Q: What does PW91 give for LaFe3Pb2 [P6/mmm, No. 191] (at 3 GPa)?
A: The magnetic moment per atom is 0.96 μB/atom.

Q: What does PBE+U give for K2FeTe2O6 [C2/m, No. 12]?
A: The a-axis lattice constant is 10.20 Å, the b is 5.972 Å, the unit-cell edge length c is 7.301 Å and the angle β between the conventional lattice vectors a and c is 118.8 degrees.

Q: What does DFT-PBE give for Ru2Si [P6_3/mmc, No. 194] (lattice parameters set to Ni2Si values)?
A: The electronic DOS in a window of about ±0.2 eV centered on the Fermi energy is 1.002 states/eV per atom.

Task: estimate the DFT-PBE result for MoCoSi [P-62m, No. 189] (+1.5% uniaxial strain parallel to [11-20]).
Answer: electronic DOS in a window of about ±0.2 eV centered on the Fermi energy 1.099 states/eV per atom, strain-induced change in total energy 2.312 meV atom⁻¹ and uniaxial stress σ (positive in tension) 3.902 GPa

Q: What does MACE-MPA-0 (machine-learned potential) give for RhCo3 [Pm-3m]?
A: The bulk modulus B_0 is 193 GPa.

Q: What does GFN1-xTB (tight binding) give for GaAlP2 [R3m, No. 160] ((11-20) in-plane biaxial strain of -1.5%)?
A: The volume is 21.5 Å3/atom.

Q: What does MEAM (force field) give for Fe2CoNi2 [R-3m, No. 166] ((0001) in-plane biaxial strain of -0.75%)?
A: The strain-induced change in total energy is 1.428 meV atom⁻¹ and the average in-plane stress (σ_xx + σ_yy)/2 (tensile > 0) is -2.720 GPa.

Task: estimate the PET-OMat-S (machine-learned potential) result for cubic strontium fluoride ((110) in-plane biaxial strain of +2%).
Answer: volume 17.2 Å3/atom
In experiments on unstrained SrF2 (Fm-3m), the volume is 15.54 Å³/atom (diffraction).

Task: estimate the PET-OMat-S+D3(BJ) (machine-learned potential) result for trigonal tellurium [P3_121, No. 152] (at 4.5 GPa).
Answer: frequency of the lowest Γ-point optical mode (negative values denote imaginary frequencies) 67.35 cm^-1

Q: What does DFT-PBE give for Na3LiFe4Se8 [P1, No. 1]?
A: The formation enthalpy is -0.57 eV per atom.

Task: estimate the DFT-PBEsol result for a sheet of VS2 (-1.5% uniaxial strain along a shortest lattice vector).
Answer: mean nearest-neighbour (NN) spacing 2.331 Å, vertical height h between the lowest and highest atoms 2.984 Å, shortest V–X distance (X in the first shell) 2.331 Å, largest V–ligand distance in the first coordination shell 2.342 Å and in-plane strain perpendicular to the loading direction 0.389 %

Q: What does hybrid DFT (HSE06) give for 2H-tungsten telluride [P6_3/mmc, No. 194]?
A: The calculated bandgap is 1.20 eV.
When WTe2 (1T' monolayer, Pmn21) is measured, the band gap is 0.06 eV (monolayer, film, ARPES).

Task: estimate the MACE-MPA-0 (machine-learned potential) result for AgCuIn [P3m1, No. 156] (remark: without LO-TO splitting).
Answer: top zone-centre optical mode 157 cm^-1

Task: estimate the DFT (r2SCAN) result for WTiS4 [Imma] (at 10 GPa) (remark: doubtful: the average over energy may be far from the value at the Fermi level itself, and can even change the other way).
Answer: electronic DOS in a window of about ±0.4 eV centered on the Fermi energy 0.431 states/eV per atom

Task: estimate the DFT-PBE result for a sheet of GaTe.
Answer: valence band maximum below the vacuum level 5.25 eV

Q: What does DFT (LDA) give for FeB-type MnB [Pnma]?
A: The electronic DOS in a window of about ±0.2 eV centered on the Fermi energy is 0.778 states/eV per atom, the spin polarization near E_F is 29.31 % and the maximum local spin moment is 1.595 μB.

Task: estimate the DFT-PBEsol result for Pd2GeSi [Pmn2_1, No. 31].
Answer: volume 15.2 Å3/atom

Q: What does SevenNet-l3i5 (machine-learned potential) give for CdScAlTe4 [I-4, No. 82] (remark: without LO-TO splitting)?
A: The top zone-centre optical mode is 299 cm^-1.

Task: estimate the WC result for scandium tantalate [P-4m2, No. 115].
Answer: calculated bandgap 2.50 eV

Q: What does HSE06@PBE give for YGe2SbTe5 [P3m1, No. 156] ((0001) in-plane biaxial strain of -0.75%)?
A: The calculated bandgap is 0.77 eV.

Task: estimate the RPBE result for zinc-blende SiGe.
Answer: bulk modulus B_0 70 GPa

Task: estimate the SevenNet-l3i5 (machine-learned potential) result for Cs2HfS3 [P2_1/m, No. 11] ([001] axis strained by -2.25%, remaining dimensions unchanged).
Answer: strain-induced change in total energy 2.206 meV atom⁻¹ and uniaxial stress σ (positive in tension) -1.050 GPa

Task: estimate the PET-OMAD-S (machine-learned potential) result for Sr2Zr2Sb3Cl3 [Amm2].
Answer: formation enthalpy -1.20 eV per atom

Q: What does DFT-PBEsol give for Co6Ir [P-3m1, No. 164]?
A: The magnetic moment per atom is 1.38 μB/atom.

Q: What does DFT-PBE give for Sn2Si3CGe4 [R3m, No. 160] ((0001) in-plane biaxial strain of +3%)?
A: The strain component in the direction normal to (0001) is -1.173 %.

Task: estimate the DFT (r2SCAN) result for titanium orthosilicate [Pmma, No. 51] (lattice parameters set to SnSiO4 values) (remark: doubtful).
Answer: m_e* 1.50 mₑ

Task: estimate the DFT-PBEsol result for AuPd3 [Pm-3m, No. 221] (lattice parameters set to AuAg3 values).
Answer: calculated bandgap 0.00 eV

Task: estimate the DFT-PBEsol result for hexagonal Li3P [P63/mmc] (+3% biaxial strain in the (0001) plane, other dimensions held) (remark: without LO-TO splitting).
Answer: top zone-centre optical mode 484 cm^-1

Task: estimate the DFT (r2SCAN) result for SmSbTe [P4/nmm, No. 129].
Answer: electronic DOS in a window of about ±0.2 eV centered on the Fermi energy 1.244 states/eV per atom, spin polarization near E_F 67.72 % and maximum local spin moment 5.148 μB

Task: estimate the HSE06@PBE result for defect chalcopyrite HgGa2Se4 [I-4] (-2% biaxial strain in the (110) plane).
Answer: calculated minimum vertical band gap 1.715 eV
When unstrained HgGa2Se4 (thiogallate, I-4) is measured, the smallest direct gap is 1.95 eV (300 K, optical).

Task: estimate the DFT-PBE result for CeRhHg2In3 [P-4m2] (remark: doubtful: it includes the strain energy of another functional's geometry).
Answer: formation enthalpy -0.32 eV per atom

Q: What does PET-MAD-S 1.6+D3(BJ) (machine-learned potential) give for 6H-silicon carbide (initial structure: P63mc, variant 1)?
A: The volume is 10.2 Å3/atom.
Experiment gives it a volume of 10.36 Å³/atom (6-layer polytype, diffraction).